* B2 CoFe: PBEsol largest spin moment on one atom 2.755 μB, Poisson's ratio (Hill average) 0.295, longitudinal speed of sound in a polycrystal 6.446 km/s, transverse speed of sound in a polycrystal 3.474 km/s, elastic Debye temperature 519.5 K; vs measured: ordered moment = 2.9 μB (for Fe, ordered alloy, neutron diffraction and magnetometer)
* CdMnZnS3 (space group Imm2), under biaxial strain of +1.5% in the (001) plane: SCAN largest spin moment on one atom 4.237 μB
* CrFeAs2 (space group Pmc21): SCAN largest spin moment on one atom 2.507 μB
* LiMn2N2F2 (space group Cm), under biaxial strain of +0.5% in the (001) plane: PBE+U (remark: not the ground state) largest spin moment on one atom 4.092 μB
* FeInO2Cl2, isolated sheet: HSEsol largest spin moment on one atom 4.203 μB
* Y3CrC7 (space group Cmcm): PBE largest spin moment on one atom 0.000 μB
* LiMnF3 (space group Pm-3m): WC largest spin moment on one atom 4.250 μB
* barium monoferrite (space group Cm): r²SCAN largest spin moment on one atom 3.880 μB; vs measured: BaFe2O4 (gamma, stuffed tridymite, orthorhombic Cmc2_1, Cmc21): ordered moment = 3.74 μB (for Fe, 300 K, neutron powder diffraction)
* lithium chromium titanium oxide (space group Imma): PBEsol largest spin moment on one atom 2.569 μB
* BiFeTa2O8 (space group Cm), -1% uniaxial strain along [010]: PBE+U largest spin moment on one atom 4.224 μB
* EuFe2Ga9 (space group P6/mmm): PBE+U largest spin moment on one atom 6.750 μB
* VNbO4 (space group Cmmm), FM spin arrangement: HSE03 largest spin moment on one atom 1.475 μB
* Eu2GaAl3 (space group R-3m): r²SCAN largest spin moment on one atom 6.504 μB
* Rb3NiV2O8 (space group P-3m1): r²SCAN largest spin moment on one atom 1.900 μB
* manganese orthostannate (space group Imma): r²SCAN largest spin moment on one atom 4.510 μB
* TlMnTiF7 (space group Cmcm): PBE+U largest spin moment on one atom 4.680 μB